DFT results

- MgCd3Se3Te (P3m1), on the lattice of MgZn3Se3Te: DFT (PBEsol) calculated smallest direct gap 0.414 eV
- Sc2Ni2Ge (scandium nickel germanide) (Immm), (010) in-plane biaxial strain of +3%: HSE06 hybrid DFT volume per atom 16.3 Å^3/atom
- ordered AlAs0.6Sb0.4 (Imm2): r2SCAN meta-GGA electron effective mass m* 0.33 m0
- Al3PAs2 (P3m1): r²SCAN-L harmonic average of the effective mass of holes over crystal directions 0.316 m0
- Hf2In2N (hafnium indium nitride) (R-3m), pressurized to 8 GPa: r2SCAN meta-GGA volume per atom 17.6 Å^3/atom
- LaSc2In2N5 (C2/m): HSE06 hybrid DFT calculated smallest direct gap 2.549 eV
- Ti-Ir compound Ti5Ir (Cmmm): DFT (PBEsol) density of electronic states g(E) within roughly 0.2 eV on either side of the Fermi level 1.367 states/eV per atom, isotropic shear modulus μ (Hill approximation) 54.39 GPa, E_Hill 145.3 GPa, direction-averaged Drude plasma frequency 3.851 eV, ρ_0λ averaged over transport directions 8.857 10⁻¹⁶ Ω m², isotropic Poisson ratio (VRH) 0.336
- Zr-Cu-Zn compound Zr2CuZn (P4/mmm): HSE06 hybrid DFT lowest ω_opt(Γ) (< 0 if imaginary) 111.2 cm⁻¹
- Ag-Au-Sn compound AgAuSn2 (P4/mmm): r2SCAN meta-GGA calculated density 10.39 g cm⁻³, mean nearest-neighbour distance 3.064 Å, unit-cell edge length a 3.241 Å, unit cell dimension c 8.247 Å, mean bond length between the Au site and its 12 nearest neighbours 3.111 Å
- Ca3Cd2Cu2As4 (P-3m1): DFT-LDA volume per atom 20.5 Å^3/atom
- palladium (Fm-3m), ε = +3.6% along [110], all other strain components zero: r2SCAN meta-GGA electron-phonon coupling strength λ 0.434, electron mean free path at room temperature 6.844 nm
- silver thioaluminate (P3m1), (10-10) in-plane biaxial strain of +0.5%: B1WC calculated band gap E_g 2.74 eV; vs measured: unstrained AgAlS2 (I-42d): band gap = 3.13 eV (single crystal, room-temperature gap)